Computed values

Crystal	Space group	Case	Functional	Remark	Result	expt.
CdSnGeZnSe4	Pm	-	MACE-MPA-0 (machine-learned potential)	-	lowest optical phonon frequency at Γ (imaginary shown as negative) 44.29 cm-1	-
La₂Sc₃In₂N₇	R3m	-	PBEsol	-	elastic modulus C13 101.3 GPa; elastic modulus C33 325.4 GPa; elastic modulus C44 76.81 GPa; VRH Poisson's ratio 0.288; isotropic aggregate VP 6.523 km s⁻¹; speed of sound (shear waves, polycrystal) 3.562 km s⁻¹	-
Cs2GeS3	C2/m	-	PET-MAD-S 1.6 (machine-learned potential)	-	compression modulus 16 GPa	-
Ca4Au4AsP3	Imm2	-	PBEsol	-	average volume per atom 20.6 A^3/atom	-
Ti₂InN	P6₃/mmc	-	r²SCAN	-	a 3.070 Å; unit-cell edge length c 14.02 Å; crystallographic density Dx 6.516 g/cm^3; mean nearest-neighbour (NN) spacing 2.315 Å	a = 3.077, c = 14.021 Å (powder, X-ray diffraction), density 6.54 g/cm³ (hexagonal, X-ray density)
Pt₄Pd₃In	I4/mmm	-	r2SCAN+D3(BJ)-ATM+SOC	-	DOS near EF (about ±0.2 eV) 1.129 states/eV per atom	-
Hf2W3Mn	R-3m	-	HSE06	-	average volume per atom 17.1 A^3/atom	-
alpha-SnS	-	(010) plane strained biaxially by +2.4%	r²SCAN	-	a 11.62 Å; lattice constant b 3.907 Å; unit-cell edge length c 4.664 Å; crystallographic density Dx 4.730 g/cm^3; mean nearest-neighbour (NN) spacing 2.632 Å; smallest first-neighbour distance of sulfur 2.632 Å	SnS (Pnma): a = 11.201, b = 3.988, c = 4.332 Å (powder XRD, on the paper's own axes); unstrained SnS (orthorhombic, Pnma): density 5.22 g/cm³ (298 K)
Li₆BiSb	Pmmn	periodic 2/2 multilayer	WC	doubtful: it includes the strain energy of another functional's geometry	enthalpy of formation -0.62 eV per atom	-
MgIn2GeN4	I-4	on the lattice of MgGa2GeN4	HSE06	-	calculated direct band gap 2.861 eV	-
HfTaTi₂N₂	Pm	-	WC	doubtful: it includes the strain energy of another functional's geometry	enthalpy of formation -1.28 eV per atom	-
CrAg5	Cmmm	-	HSE06	-	average volume per atom 17.7 A^3/atom	-
RbAuS	P-6m2	same cell size and shape as RbAgS	SCAN+rVV10	-	DOS near EF (about ±0.2 eV) 0.062 states/eV per atom	-
ordered CGe₀.₅Si₀.₅	P3m1	-	LDA	-	average volume per atom 11.6 A^3/atom	-
ordered Cs₀.₂Rb₀.₈Cl	Immm	-	r2SCAN+D4	-	enthalpy of formation -2.26 eV per atom	-
Ga₄NAs₃	Pmm2	-	r²SCAN	-	average volume per atom 19.4 A^3/atom	-
ordered Mg₀.₂₅Zn₀.₇₅Se₀.₇₅Te₀.₂₅	Amm2	-	r²SCAN	-	average volume per atom 25.1 A^3/atom	-
RbSnAs	P3m1	-	WC	-	directionally averaged hole effective mass (harmonic mean) 0.283 m_e	-
ordered Cd₀.₂₅Hg₀.₅Zn₀.₂₅S	Cm	under uniaxial strain of -1.5% in the [100] direction	HISS+SOC	without LO-TO splitting	highest phonon wavenumber at q = 0 (without LO–TO splitting) 329 cm-1	-
In3AlN4	P-43m	+2% biaxial strain in the (001) plane, other dimensions held	PET-MAD-S 1.6 (machine-learned potential)	-	strain energy per atom 11.29 meV atom⁻¹; average in-plane stress (tensile positive) 6.153 GPa	-
Nb4AsP3	C2	+1.5% biaxial strain in the (001) plane, other dimensions held	r2SCAN+SOC	-	DOS near EF (about ±0.2 eV) 0.119 states/eV per atom	-
Au₂AsPSe₈	P1	-	LDA	-	calculated direct band gap 0.675 eV	-
alpha-V₂O₅	-	under uniaxial strain of +1.5% in the [010] direction	PBEsol	-	strain energy per atom 0.942 meV atom⁻¹; uniaxial tensile stress (negative in compression) 1.619 GPa	-
Al5Si	Cmmm	-	r2SCAN+D3(BJ)	-	DOS near EF (about ±0.2 eV) 0.379 states/eV per atom	-
MnNbAl	P6₃/mmc	same cell size and shape as TiNbAl	HSEsol	doubtful	DOS near EF (about ±0.2 eV) 0.478 states/eV per atom	-
ordered Sn₀.₅Ge₀.₂Si₀.₃	Imm2	(100) in-plane biaxial strain of -2.4%, no out-of-plane cell relaxation	MACE-MPA-0 (machine-learned potential)	-	strain energy per atom 14.07 meV atom⁻¹; average in-plane stress (tensile positive) -3.633 GPa	-
CaTlInBr₃Cl	Cm	-	r²SCAN	-	average ε∞ 3.691; directionally averaged long-wavelength refractive index 1.921	-
W₂MoC₂Si	Cm	-	LDA	doubtful: it includes the strain energy of another functional's geometry	enthalpy of formation 0.08 eV per atom	-
Co₃InN	Pm-3m	-	PBEsol+SOC	-	magnetization M 0.53 μ_B/atom	-
Al₃Sc₂Au₂Zn	P-4m2	-	PBEsol	-	lowest optical phonon frequency at Γ (imaginary shown as negative) 61.23 cm-1	-
CrF₆	R-3	at a pressure of 2 GPa	DD-RSH-CAM	-	calculated band gap 5.24 eV	-
La₄CuIn₃	Pmm2	-	r²SCAN	-	crystallographic density Dx 6.439 g/cm^3; mean nearest-neighbour (NN) spacing 2.992 Å; a 4.596 Å; lattice constant b 4.796 Å; unit-cell edge length c 11.28 Å; ⟨d⟩ from the Cu site to its 9 NNs 3.154 Å	-